Q: What does LDA give for orthorhombic TiNiSi?
A: The mean atomic volume is 12.4 Å³/atom.
Experimentally, it has a volume of 13.19 Å³/atom (diffraction).

Task: estimate the r2SCAN result for beta-Si3N4 (0001) [P6_3/m] (film thickness 4.4 Å).
Answer: calculated energy band gap 1.63 eV
Experiment gives bulk Si3N4 (amorphous) a band gap of 5.0 eV (approximate value).

Q: What does PBEsol give for N substituting for O (next to 3 Cd and 1 Zn) in CdZnO2 [P3m1] (under -2.4% of biaxial strain in the (0001) plane (on the ordered crystal's own axes), 12.5% N) (remark: doubtful)?
A: The total spin moment per cell is 1.031 μB and the largest on-site spin moment is 0.465 μB.

Task: estimate the PBE+U result for the (010) surface of Cd2MnS3 [Imm2] (18.1 Å film).
Answer: net magnetic moment μ 0.83 μ_B/atom

Q: What does PBE give for a (001) film of MnAlGe (about 12 Å thick, with In for the outermost Al)?
A: The WF is 4.54 eV.

Q: What does optB88-vdW give for GeIn2Te4 [R-3m]?
A: The density of states within about 0.2 eV of the Fermi energy is 0.230 states/eV per atom.

Task: estimate the PET-MAD-S 1.6 (machine-learned potential) result for cesium substituting for barium (Cs_Ba) in rhombohedral BaTiO3 (1-in-7 doping, with -1.6% equibiaxial strain parallel to (0001)).
Answer: substitution energy 4.89 eV

Task: estimate the LDA result for SnPt2Se6 [P-3m1].
Answer: density of states within about 0.4 eV of the Fermi energy 0.174 states/eV per atom

Q: What does PET-OMat-S (machine-learned potential) give for In3Al2GaN6 [P31m]?
A: The formation energy per atom is -0.45 eV atom⁻¹.

Task: estimate the PBE result for cobalt substituting for copper (Co_Cu) in chalcopyrite CuGaTe2 (1-in-8 doping, with +1.6% equibiaxial strain parallel to (001)).
Answer: lattice parameter along the a axis 6.193 Å, c-axis lattice parameter 11.95 Å, average nearest-neighbor distance at the 4-coordinate dopant site 2.542 Å and relative change in mean atomic volume -0.044 %

Q: What does r²SCAN+rVV10 give for NbWSSe3 [Pmm2]?
A: The lattice parameter along the a axis is 3.357 Å, the cell parameter along the b axis is 12.79 Å and the c-axis lattice parameter is 5.809 Å.

Q: What does PBEsol give for the (100) surface of ZrGe2SiO8 [Cmmm] (9.3 Å film)?
A: The surface energy is 1.02 J/m2.